First-principles data

Q: What does HSE06 give for orthorhombic GaAsO4 in C222_1, orthorhombic?
A: The computed band gap E_g is 5.4 eV.

Q: What does HSE06 give for monoclinic TiCrNaS4 in Cm, monoclinic?
A: The computed band gap E_g is 1.1 eV.

Q: What does r2SCAN give for monoclinic AlGa3Ta2 in C2/m, monoclinic?
A: The computed band gap E_g is 0.0 eV.

Q: What does HSE06 give for tetragonal In2AgLiSe4 in I-4, tetragonal?
A: The computed band gap E_g is 1.8 eV.

Q: What does HSE06 give for monoclinic ScBiAg2S4 in P2/m, monoclinic?
A: The computed band gap E_g is 1.5 eV.

Q: What does HSE06 give for tetragonal VTi4N4 in I4/m, tetragonal?
A: The computed band gap E_g is 0.0 eV.

Task: estimate the HSE06 result for Rb2ScU2S6 in C2/m.
Answer: computed band gap E_g 0.5 eV

Task: estimate the HSE06 result for tetragonal TaCs2Br5Cl in I4mm, tetragonal.
Answer: computed band gap E_g 1.3 eV

Q: What does HSE06 give for monoclinic SnPuRbSe3 in P2_1/m, monoclinic?
A: The computed band gap E_g is 1.5 eV.

Q: What does HSE06 give for orthorhombic Sn2OClF in Cmme, orthorhombic?
A: The computed band gap E_g is 2.7 eV.

Q: What does HSE06 give for orthorhombic NiRh2Ge in Fmmm, orthorhombic?
A: The computed band gap E_g is 0.0 eV.

Q: What does HSE06 give for rhombohedral LuLaO3 in R-3, rhombohedral?
A: The computed band gap E_g is 5.4 eV.
Experimentally, LuLaO3 (Pnma) has an optical gap of 5.6 eV (at an unstated temperature, on a single crystal).

Task: estimate the r2SCAN result for LaCo2SiP in I4mm.
Answer: computed band gap E_g 0.0 eV

Q: What does r2SCAN give for hexagonal GaMgNd in P-62m, hexagonal (remark: 4f levels left out)?
A: The computed band gap E_g is 0.0 eV.

Q: What does HSE06 give for triclinic CuYSe2 in P1, triclinic?
A: The computed band gap E_g is 1.5 eV.

Q: What does HSE06 give for tetragonal GaPt6Sb in P4/mmm, tetragonal?
A: The computed band gap E_g is 0.0 eV.

Q: What does HSE06 give for monoclinic FeNiLaCaO6 in Pc, monoclinic?
A: The computed band gap E_g is 0.3 eV.

Task: estimate the HSE06 result for monoclinic Sn3MgBa3 in C2/m, monoclinic.
Answer: computed band gap E_g 0.0 eV

Q: What does r2SCAN+rVV10 give for monoclinic CrPd2Se6 in C2/m, monoclinic?
A: The computed band gap E_g is 0.0 eV.

Q: What does r2SCAN give for tetragonal ZnRuSrP in P4/nmm, tetragonal?
A: The computed band gap E_g is 0.0 eV.

Q: What does HSE06 give for tetragonal NiMgGe in I4/mmm, tetragonal?
A: The computed band gap E_g is 0.0 eV.

Q: What does HSE06 give for orthorhombic CrNiO4 in Cmcm, orthorhombic?
A: The computed band gap E_g is 3.2 eV.

Task: estimate the HSE06 result for monoclinic NH5VBP2O9 in P2_1/c, monoclinic.
Answer: computed band gap E_g 3.4 eV

Task: estimate the r2SCAN+rVV10 result for CaYbSbI in R3m.
Answer: computed band gap E_g 0.0 eV

Task: estimate the HSE06 result for tetragonal Al3CaLiN4 in I4_1/a, tetragonal.
Answer: computed band gap E_g 4.3 eV

Task: estimate the HSE06 result for trigonal MnCaCs2I6 in P-3m1, trigonal.
Answer: computed band gap E_g 3.8 eV

Q: What does HSE06 give for monoclinic TaEuK5P4 in Cc, monoclinic?
A: The computed band gap E_g is 1.8 eV.

Q: What does r2SCAN give for monoclinic Au4PdTi in C2/m, monoclinic?
A: The computed band gap E_g is 0.0 eV.

Task: estimate the r2SCAN+rVV10 result for monoclinic Gd2Cl5 in P2_1/m, monoclinic.
Answer: computed band gap E_g 0.5 eV

Q: What does HSE06 give for cubic SnAuMgLa in F-43m, cubic?
A: The computed band gap E_g is 0.0 eV.

Task: estimate the HSE06 result for Na3Pu3SnS8 in R-3m.
Answer: computed band gap E_g 0.7 eV

Task: estimate the HSE06 result for monoclinic PtCuAgO4 in C2/m, monoclinic.
Answer: computed band gap E_g 0.8 eV